ordered Ca2AuAs0.5P0.5 in P2/m by r2SCAN -> volume per atom 27.1 Å^3/atom
TiHf2Te6 in P-3m1 by rev-vdW-DF2 -> volume per atom 29.8 Å^3/atom
Cs2Mg2AsSb in P4mm by N12 -> volume per atom 33.4 Å^3/atom
B2 PdMn, +1% (110) biaxial strain by LDA (remark: not the ground state) -> volume per atom 14.0 Å^3/atom; vs observed: unstrained PdMn (Pm-3m): volume 15.63 Å³/atom (diffraction)